Simulation summary

SG4 run on hexagonal Ba2AuCuAs2(11-20) surface in No. 187, slab thickness = 4.4 Å finished: calculated min. direct gap = 0.921 eV
HSE06 run on tetragonal Li2Cu2TiS4 in No. 121 finished: calculated min. direct gap = 2.909 eV
HSE06 run on BaPdS2 in Cmcm, (110) surface, 11.3 Å film finished: calculated min. direct gap = 1.699 eV
HISS run on orthorhombic magnesium tin nitride finished: calculated min. direct gap = 3.073 eV; vs measured: MgSnN2 (alloy, Fm-3m): band gap 2.3 eV
HISS run on trigonal SrCu2Se2(11-20) surface in No. 164, slab thickness = 6.2 Å finished: calculated min. direct gap = 2.258 eV
HSE06 run on monoclinic Pb3SeTe2(010) surface in No. 15, slab thickness = 20.2 Å finished: calculated min. direct gap = 0.945 eV
HSE06+D3 run on rhombohedral Sb2SSe2 in No. 160, sheet, N = 2 layers finished: calculated min. direct gap = 0.763 eV; vs measured: Sb2SSe2 (alloy, Pnma): band gap 1.25 eV (nanostructure, optical absorption)
HISS run on orthorhombic ScTeI in No. 59, sheet, 1-layer-thick film finished: calculated min. direct gap = 1.925 eV, harmonic average of the effective mass of holes over crystal directions = 0.268 m0
HISS run on rhombohedral WSTe in No. 160 finished: calculated min. direct gap = 2.213 eV, harmonic average of the effective mass of holes over crystal directions = 0.690 m0
HISS run on Ga3AlPSb3, (11-20) film, roughly 8 angstroms thick, using the ordered phase's crystallographic axes, outermost antimony atoms replaced by bismuth finished: calculated min. direct gap = 1.787 eV
HSE03 run on orthorhombic TlIn4I5(100) surface in No. 71, slab thickness = 7.2 Å finished: calculated min. direct gap = 1.617 eV
HSE06 run on Ba6PtS5 in C2/m, (010) surface, 13.4 Å film finished: calculated min. direct gap = 2.775 eV